LDA predicts that a 2D slab of gallium monosulfide (GaS) (both in-plane lattice constants changed by +4.8%) has an electron affinity χ of 4.33 eV.
r2SCAN gives lithium nitridoferrate(III) (Li3FeN2) [Ibam] a density of states within about 0.4 eV of the Fermi energy of 0.364 states/eV per atom, a spin polarization ratio near the Fermi energy of 31.58 % and a largest local magnetic moment (spin contribution) of 1.649 μ_B.
PBE+D3(BJ) gives NbMo3S8 (niobium molybdenum sulfide) [Imm2] (ε_biax = -1% in the (001) plane) a longest Nb–X distance (X = first-shell neighbor) of 2.444 Å and a strain perpendicular to the (001) plane of 0.285 %.
PET-OMAD-S (machine-learned potential) predicts that Pb2CGe [P-4m2] (remark: without LO-TO splitting) has a top zone-centre optical mode of 444 cm-1.
PET-MAD-S 1.6 (machine-learned potential) gives Au3In3N2P2 [P4mm] a formation energy of 0.57 eV atom⁻¹.
LAK gives Ga2BAs3 [P3m1] a calculated minimum direct band gap of 0.328 eV.
PET-OMat-S (machine-learned potential) predicts that cubic barium metatitanate [Pm-3m] ([001]–[110] shear strain: +1.5%) has an energy relative to the unstrained structure of 1.115 meV/atom and a shear stress component of 1.793 GPa.
PBE gives HfZr2VO8 (hafnium zirconium vanadium oxide) [Pmm2] a formation energy of -3.02 eV atom⁻¹.
PBEsol gives lutecium (Lu) [P63/mmc] (at p = 4 GPa) (remark: doubtful) a ⟨v_F⟩ of 3.131 10⁵ m/s.
PBEsol gives SrRu2SnO6 [Fm-3m] a lattice parameter a of 7.824 Å, a crystal density of 6.997 g/cm^3 and an avg. NN distance r_NN of 2.118 Å.
PBEsol predicts that CsNa2CuSe2 (cesium sodium copper selenide) [P4mm] has a m_e* of 0.14 m_e.
HSE06@PBE gives α-quartz silicon(IV) oxide (-1.2% [0001] uniaxial strain) a calculated minimum direct band gap of 7.861 eV. When unstrained SiO2 (P42/mnm) is measured, the optical gap is 8.75 eV (single crystal, 290 K, optical absorption threshold).
PBEsol gives intermetallic GdGa [Cmcm] (ε_biax = -0.5% in the (001) plane) a longest Gd–X distance (X = first-shell neighbor) of 3.147 Å and a strain perpendicular to the (001) plane of 0.377 %.
CHGNet 0.3.0+D3(BJ) (machine-learned potential) gives HfTi3O8 [C2/m] (+1.2% shear strain between [001] and [010]) an energy relative to the unstrained structure of 0.446 meV/atom and a shear stress component of 1.076 GPa.
PBE predicts that W4Se3Te5 [Pm] (remark: doubtful: it includes the strain energy of another functional's geometry) has a formation energy of -0.23 eV atom⁻¹.
PBE predicts that CsCl-type CaHg [Pm-3m] has a lattice parameter a of 3.801 Å, a crystal density of 7.280 g/cm^3 and an avg. NN distance r_NN of 3.291 Å. In experiments on CaHg (Pm-3m), a = 3.758 Å (CsCl type).
PBE+D3(BJ) gives diantimony triselenide (Sb2Se3) [Pnma] a longest Se–X distance (X = first-shell neighbor) of 2.790 Å.
SCAN gives a 2D slab of thallium monoiodide (TlI) an electron affinity χ of 2.47 eV.
PET-OMat-S (machine-learned potential) gives CuAu-I ordered In0.5Ga0.5As a VRH shear modulus G of 28.92 GPa, an aggregate Young's modulus Y (VRH) of 73.13 GPa, an energy per atom referenced to the P3m1 structure of -11.75 meV/atom, a Poisson's ratio (Voigt–Reuss–Hill average) of 0.265, a H_V (empirical estimate) of 4.367 GPa and a polycrystalline longitudinal sound velocity of 4.167 km/s.
HSE03 gives rhombohedral germanium(II) telluride a calculated E_gap of 0.85 eV. Experiment gives it an optical gap of 0.8 eV (crystalline, approximate absorption edge, probably Burstein-shifted above the true gap).
PBE gives LuAl3O6 (lutetium aluminum oxide) [R3] an atomic volume of 9.9 Å3/atom.
PBEsol gives zinc telluride (ZnTe) [P63mc] (remark: doubtful) a static ε_r of 11.2. In the lab, ZnTe (zincblende, F-43m) shows a static permittivity of 9.7 (300 K).
PBEsol predicts that KAlTe2 [I4/mcm] has a lattice parameter a of 8.504 Å, a c lattice constant of 6.902 Å, a crystal density of 4.275 g/cm^3, an avg. NN distance r_NN of 2.852 Å, a distance from aluminum to the closest atom in its first coordination shell of 2.653 Å and a longest Al–X distance (X = first-shell neighbor) of 2.653 Å.
MS2 predicts that Dy3AlN [Pm-3m] has a density of states within about 0.2 eV of the Fermi energy of 1.667 states/eV per atom, a spin polarization ratio near the Fermi energy of -85.23 % and a largest local magnetic moment (spin contribution) of 4.677 μ_B.